Simulation summary

Cs3Cl2Br (P-6m2) by PBE+D3(BJ) -> compression modulus 14 GPa
ThCr2Si2-type BaPd2As2 by DFT (PBE) -> density ρ 7.627 g/cc, average nearest-neighbour interatomic distance 2.769 Å, length of lattice vector a 4.523 Å, cell parameter along the c axis 10.64 Å, average of the 16 shortest interatomic distances from the Ba site 3.492 Å; vs experimental value: a = 4.489, c = 10.322 Å (ThCr2Si2-type tetragonal, single crystal, 300 K, powder X-ray diffraction)
monoclinic Li4H3O3Br (P21/m) by MACE-MPA-0 (machine-learned potential) -> volume 13 Å³ per atom; vs experimental value: volume = 12.19 Å³/atom (diffraction)
Li3AgF4 (R-3m) by DFT (PBEsol) (remark: doubtful) -> hole effective mass mh* harmonically averaged over directions 3.008 m_e
trigonal TaGeC2 (P3m1), P3m1 atomic arrangement with 12% mixed pairs by r2SCAN meta-GGA -> average DOS within approximately ±0.4 eV of the Fermi level 0.202 states/eV per atom, ΔE vs. P63mc order -146.5 meV atom⁻¹
antiperovskite Co3ZnN by r2SCAN meta-GGA -> magnetic moment per atom 0.7 Bohr magnetons per atom
Cu2Ga2S3Se (C2) by DFT (PBEsol) -> average nearest-neighbour interatomic distance 2.298 Å, length of lattice vector a 11.96 Å, lattice parameter b 5.370 Å, cell parameter along the c axis 5.385 Å, β (conventional cell) 116.6 degrees
monoclinic ordered NbAs0.5P0.5 (Cm), +1% uniaxial deformation along [001] by DFT (PBEsol) -> longest As bond length in the first coordination shell 2.620 Å, average transverse strain -0.334 %